Computed values

rMS-RPBEl gives the Se_Te defect (4-fold site) in PdTe₄ in Pmna, No. 53 (substitution level 1/32) (remark: doubtful: it includes the strain energy of another functional's geometry) a ΔE_sub of 0.29 eV.
PBEsol gives the SnCs₂Cl₆ (10-10) surface in P-3m1, No. 164 (12.5 Å thick film) an electron affinity (EA) of 3.59 eV.
SevenNet-0 (machine-learned potential) gives wolframite TaInO₄ a polycrystalline shear modulus in the Voigt-Reuss-Hill approximation of 60.25 GPa, an E_Hill of 161.0 GPa, a ν_H of 0.336, a v_L (polycrystal) of 5.539 km/s, a transverse wave speed c_T in a polycrystalline solid of 2.754 km/s and an elastic Debye temperature θ_D of 396.1 K.
rev-vdW-DF2 predicts that Pt substituting for Pd (site 2 of 3) in Zr3Pd4 in R-3 (1 in 16) has a DOS within ~0.4 eV of E_F of 0.788 states/eV per atom.
HSE06 predicts that the Fe₃W₂Si (10-10) surface in P6₃/mmc, No. 194 (12.2 Å thick film) has a magnetic moment per atom of 1.35 μ_B/atom.
r²SCAN gives the S_As defect in Rb₂GeAs₂ in Ibam, No. 72 (substitution level 1/12) a ΔE_sub of -0.52 eV.
rVV10 gives Sb substituting for As (site 3 of 3) in ScAs3S6 in P21/m (1 in 12) a calculated widest DOS gap near the Fermi level E_F of 0.597 eV and a calculated E_LUMO − E_HOMO of 0.597 eV.
HSE06 predicts that the (11-20) surface of Au3Zn in P-6m2 (7.3 Å film) has a DOS within ~0.2 eV of E_F of 0.259 states/eV per atom.
PBEsol predicts that Pd₂CrV₅ in P-4m2, No. 115 has a magnetic moment per atom of 0.07 μ_B/atom.
MACE-MPA-0 (machine-learned potential) predicts that Al₂Ag₂S₃O in C2, No. 5 (remark: doubtful: the cell is unstable against strain in DFT) has a polycrystalline shear modulus in the Voigt-Reuss-Hill approximation of 13.71 GPa, an E_Hill of 37.40 GPa, a ν_H of 0.364, a v_L (polycrystal) of 4.125 km/s, a transverse wave speed c_T in a polycrystalline solid of 1.908 km/s and an elastic Debye temperature θ_D of 231.8 K.
EV93 gives the ZnRh₅ (101) surface in P4/mmm, No. 123 (13.1 Å thick film) a DOS within ~0.2 eV of E_F of 1.446 states/eV per atom.
HISS gives the Al₄Mo (100) surface in I4/m, No. 87 (9.8 Å thick film) (remark: doubtful: it includes the strain energy of another functional's geometry) a surface energy per unit area of 1.98 J m⁻².
PBEsol predicts that HfLa₂MgO₆ in R-3, No. 148 (remark: without LO-TO splitting) has a highest-frequency Γ mode without LO–TO splitting of 707 cm-1.
LAK predicts that the Vac_In⁰ defect in In₂AuPd₉ in P4/mmm, No. 123 (24-atom simulation cell) has a DOS within ~0.4 eV of E_F of 0.856 states/eV per atom.
Measurements on SrO2 (I4/mmm) find a volume of 13.76 Å³/atom (diffraction). PBEsol gives SrO₂ in I4/mmm, No. 139 a volume per atom of 13.6 A^3/atom.
PBEsol predicts that Co₂AlNb in I-4m2, No. 119 has a DOS within ~0.4 eV of E_F of 0.770 states/eV per atom and an alloy formation enthalpy from the I4/mmm parent compounds NbAl₃ and NbCo₃ of -16.42 meV atom⁻¹.
PBEsol predicts that the PtGe₂ (311) surface in Fm-3m, No. 225 (9.0 Å thick film) has a work function of 4.75 eV.
PBEsol predicts that the Ni₂TiHf (010) surface in P2₁/m, No. 11 (9.9 Å thick film) has a calculated bandgap of 0.00 eV.
HSEsol gives the Au_Sn⁰ defect (site 3 of 3) in Sn₅Cu₆Au in P-6m2, No. 187 (36-atom simulation cell) a DOS within ~0.4 eV of E_F of 0.305 states/eV per atom.
PBEsol gives Ga₃HgAgBa in P6₃/mmc, No. 194 a compression modulus of 58 GPa.
PBE0 gives Ni₂TiZrGe₂ in P-4m2, No. 115 a calculated bandgap of 1.46 eV.
HSE06 predicts that the N_P⁰ defect (site 1 of 3) in Al₃NP₂ in P-4m2, No. 115 (48-atom simulation cell) has a calculated widest DOS gap near the Fermi level E_F of 1.036 eV and a calculated E_LUMO − E_HOMO of 1.036 eV.
r2SCAN+D3(BJ) predicts that a two-dimensional (2D) nanosheet of Sn₃TaS₄Se₄ in Pm, No. 6 (3L) has a mean nearest-neighbour (NN) spacing of 2.544 Å, a geometric thickness (center to center of the outermost atoms) of 15.35 Å and a mean spacing of neighbouring layers of 6.074 Å.
r²SCAN gives the CuPt₂ (001) surface in Pnma, No. 62 (8.1 Å thick film) a mean nearest-neighbour (NN) spacing of 2.589 Å, a slab thickness between the outermost nuclei of 6.484 Å and a closest atom–atom distance of 2.564 Å.
HSE06 gives a (110) film of Ag3Al7 (about 12 Å thick ({551} on the underlying cubic axes), with Co for the outermost Al) a magnetic moment per atom of 0.20 μ_B/atom.
PBEsol gives the Fe_Mo⁰ defect in Mo₂FeCsO₈ in P-3, No. 147 (36-site supercell, all Δμ = 0 relative to the elemental phases) (remark: not the ground state) a defect formation enthalpy ΔH_f of 4.87 eV.
r²SCAN gives Ga₄Pd₃PtBa₂ in C222, No. 21 a DOS within ~0.4 eV of E_F of 0.502 states/eV per atom.
SOGGA predicts that Cd substituting for Cu (next to 3 Ag, 3 Co and 6 Cu) in CoAg2Cu in P3m1 (16.7% Cd) has a DOS within ~0.4 eV of E_F of 0.630 states/eV per atom, a spin polarisation in the vicinity of the Fermi level of -52.13 %, a total spin magnetic moment of the cell of 10.17 μB and a maximum local spin moment of 1.779 μB.
r²SCAN gives Zn₅MgSe₄Te₂ in P31m, No. 157 an orientationally averaged effective hole mass (harmonic average) of 0.326 m_e.
TM predicts that Mo₂TiHf₃C₄N₂ in C2, No. 5 has a DOS within ~0.4 eV of E_F of 0.351 states/eV per atom.
Experimentally, GeTe (R3m) has an electron affinity of 4.2 eV (2e+20 carriers per cm³, from Al-Al2O3-GeTe junction, tunnelling). rev-vdW-DF2 predicts that a two-dimensional (2D) nanosheet of GeTe in P2₁2₁2₁, No. 19 (2L) has an electron affinity (EA) of 4.19 eV.
vdW-DF3-opt1 gives a two-dimensional (2D) nanosheet of NbSe₂Cl₂ in P-1, No. 2 (2L) an ionisation energy of 5.39 eV.